DFT (PBE) run on La2Y2Lu2O9 (P3m1), Cl substituting for O (next to 3 La and 1 Lu), 1 in 27 finished: average distance from the impurity site to the 4 nearest atoms = 2.815 angstrom, relative change in volume per atom = 5.843 %
PET-MAD-S 1.6 (machine-learned potential) run on D0c AlPt3, (101) surface plane, 8.9 Å thin film finished: γ_surf = 1.71 J/m²
DFT (PBE) run on Pd2LaGe2 (#69), point defect Al_{Ge}, +1.6% biaxial strain in the (110) plane (indexed on the ordered cell), 10% Al doping finished: density of electronic states g(E) within roughly 0.4 eV on either side of the Fermi level = 0.634 states/eV per atom
DFT (PBEsol) run on ZnHgCd3Te5 (#8), (010) surface plane, 9.1 Å thin film finished: γ_surf = 0.25 J/m²
optB88-vdW run on tetragonal hafnium(IV) oxide, (100) surface plane, 9.0 Å thin film finished: computed band gap = 3.12 eV; vs measured: bulk HfO2 (monoclinic, P21/c): band gap = 5.7 eV
mBJ run on La2LuScO6 (R3) finished: computed band gap = 4.53 eV
DFT (PBEsol) run on GaAl4ScN6 (#8) finished: computed band gap = 2.14 eV
PBE+D3 run on β-tritin tetranitride, (0001) surface plane, 6.9 Å thin film (remark: doubtful: it includes the strain energy of another functional's geometry) finished: γ_surf = 1.66 J/m²
r²SCAN+rVV10 run on Mo (molybdenum), (110) surface plane, 13.4 Å thin film (remark: doubtful: it includes the strain energy of another functional's geometry) finished: γ_surf = 3.38 J/m²; vs measured: Mo (Im-3m): mean surface energy = 1.96 J/m² (at melting point)
DFT (PBEsol) run on α-elemental thallium, (0001) surface plane, 8.3 Å thin film finished: E_vac − E_F = 3.71 eV; vs measured: Tl (P63/mmc): work function = 3.8 eV (photoelectric)
SevenNet-0 (machine-learned potential) run on Cr2NbTa3N6 (#143) finished: G_H = 58.29 GPa, polycrystalline Young's modulus (Hill) = 161.2 GPa, highest Γ-point phonon frequency of the simulation cell = 659.4 cm⁻¹, energy of mixing ΔE_mix (reference states: TaNbN2 and TaCrN2, both in space group P-6) = -9.190 meV atom⁻¹
DFT (PBEsol) run on TlLi3Te3 (#221) (remark: doubtful) finished: density of electronic states g(E) within roughly 0.4 eV on either side of the Fermi level = 0.347 states/eV per atom
DFT (PBEsol) run on Zn4TeSSe2 (#6) finished: electron band mass = 0.11 m0
PBE+D3(BJ) run on AgCuAl2 (Pmmm), neutral Al vacancy, 32-atom cell, from the pure elements (remark: doubtful: it includes the strain energy of another functional's geometry) finished: formation enthalpy = 0.42 eV
PET-OMAD-S (machine-learned potential) run on rutile vanadium(IV) oxide (#136), (100) surface plane, 9.1 Å thin film finished: γ_surf = 0.73 J/m²
DFT (PBEsol) run on Zn2SrAsSb (#156), (11-20) surface plane, 8.7 Å thin film finished: average nearest-neighbor distance = 2.634 angstrom, slab thickness d between the centres of the outermost atoms = 7.210 angstrom, smallest interatomic separation = 2.448 angstrom
DFT (PBEsol) run on ZrTa2C3 (I4/mmm), (001) surface, 6.8 Å film finished: density of electronic states g(E) within roughly 0.2 eV on either side of the Fermi level = 0.253 states/eV per atom
DFT (PBE) run on NbTaO5 (#11), (010) surface plane, 9.6 Å thin film finished: VBM depth below vacuum = 6.22 eV
DFT (PBEsol) run on ordered Hf0.5Ti0.5O2 (#11) finished: E_f = -3.29 eV atom⁻¹; vs measured: HfTiO4 (orthorhombic alpha-PbO2 type, disordered, Pbcn): formation enthalpy = -2034 kJ/mol (powder, 298 K, oxide-melt solution calorimetry with tabulated oxide enthalpies)
DFT (PBEsol) run on Sr2N (distrontium nitride) (#166), (11-20) surface plane, 7.6 Å thin film finished: E_vac − E_CBM = 2.06 eV
DFT (PBEsol) run on Cu2Ni, (010)-oriented film, ≈11 Å thick, Cu → Fe substitution at the outermost Cu sites finished: average nearest-neighbor distance = 2.457 angstrom, thickness d from the bottommost to the topmost atom = 8.830 angstrom, separation between a replacement atom and the closest atom in the rest of the thin film = 2.436 angstrom
MACE-MPA-0 (machine-learned potential) run on PtPdNa4As4 (#12), (100) surface plane, 13.6 Å thin film finished: γ_surf = 0.27 J/m²
PET-OMat-S (machine-learned potential) run on VTiO4 (#65), (010) surface plane, 9.9 Å thin film finished: γ_surf = 0.58 J/m²
DFT (PBE) run on MnO (manganous oxide) (#166), neutral point defect V_{O}, 28-atom supercell, Mn-rich conditions finished: formation enthalpy = 1.43 eV